{"formula": "Sr₂MnPaS₆", "sg": "P2₁/c, #14", "xc": "HSE06", "computed Eg [eV]": 0.5}
{"formula": "BaAuCmSe₃", "sg": "Cmcm, #63", "xc": "r²SCAN+rVV10", "average Bader volume per Ba atom [Å3]": 26.6, "average Bader volume per Au atom [Å3]": 23.5, "mean Bader volume per curium atom [Å3]": 19.9, "average Bader volume per Se atom [Å3]": 30.7}
{"formula": "orthorhombic zinc monoarsenide", "experiment": "band gap = 0.9 eV (diffuse reflectance)", "xc": "HSE06", "computed minimum direct band gap [eV]": 1.39, "computed energy gap including spin-orbit interaction [eV]": 0.89}
{"formula": "Mg₂Cu₂Ga₃", "sg": "C2/m, #12", "xc": "r²SCAN", "elastic constant C44 [GPa]": 56.1, "elastic constant C55 [GPa]": 38.9, "elastic constant C66 [GPa]": 23.5, "elastic constant C15 [GPa]": 3.0, "elastic constant C25 [GPa]": 2.0, "elastic constant C35 [GPa]": 17.8}
{"formula": "Ba₄HfO₆", "sg": "R-3c, #167", "xc": "r²SCAN", "5p orbital population per Ba atom (occupied states)": 5.9, "centroid of the occupied Ba 5p PDOS (E_VBM = 0) [eV]": -10.97, "5d orbital population per Hf atom (occupied states)": 1.9, "centroid of the occupied Hf 5d PDOS (E_VBM = 0) [eV]": -2.26, "2p orbital population per O atom (occupied states)": 5.3, "centroid of the occupied O 2p PDOS (E_VBM = 0) [eV]": -1.32}
{"formula": "Zr₂Rh₅Ga", "sg": "Pbam, #55", "xc": "r²SCAN", "small-sphere absorption in water over the 400–700 nm range [μm²/μm³]": 8.0, "small-sphere absorption in water over the 700–1350 nm range [μm²/μm³]": 4.5}
{"formula": "Ba₂Zn₃In₂", "sg": "C2/m, #12", "xc": "r²SCAN", "resistivity–mean free path product along the worst axis [×10⁻¹⁶ Ω m²]": 45.8}
{"formula": "MnCuAuGa", "sg": "F-43m, #216", "xc": "r²SCAN", "remark": "elastically unstable", "elastic constant C11 [GPa]": 118, "elastic constant C12 [GPa]": 128, "elastic constant C44 [GPa]": 56.7}
{"formula": "zinc hydroxide fluoride (Zn(OH)F)", "sg": "Pnma, #62", "xc": "r²SCAN", "electron effective mass along [100] [m_0]": 0.39, "electron mass parallel to the b-axis [m_0]": 0.40, "electron effective mass along c [m_0]": 0.46}
{"formula": "Ba₂MnS₄", "sg": "I4/mmm, #139", "xc": "r²SCAN+rVV10", "plasma energy [eV]": 2.20, "RMS Fermi velocity [×10⁵ m/s]": 2.54, "electrical resistivity times electron MFP [×10⁻¹⁶ Ω m²]": 34.8, "smallest principal plasma frequency [eV]": 1.21, "maximum plasma energy ħω_p [eV]": 2.56, "ρ0λ along the best axis [×10⁻¹⁶ Ω m²]": 29.1}
{"formula": "HfIrCu₄", "sg": "F-43m, #216", "xc": "r²SCAN", "5d orbital population per Hf atom (occupied states)": 3.3, "hafnium 5d band centre (filled states only, Fermi level at zero) [eV]": -2.72, "5d orbital population per Ir atom (occupied states)": 8.2, "iridium 5d band centre (filled states only, Fermi level at zero) [eV]": -2.37, "3d orbital population per Cu atom (occupied states)": 9.7, "copper 3d band centre (filled states only, Fermi level at zero) [eV]": -3.23}
{"formula": "AgCr₂Te₄", "sg": "Fd-3m, #227", "xc": "r²SCAN+rVV10", "5p orbital population per Te atom (occupied states)": 4.5, "tellurium 5p band centre (filled states only, Fermi level at zero) [eV]": -2.66}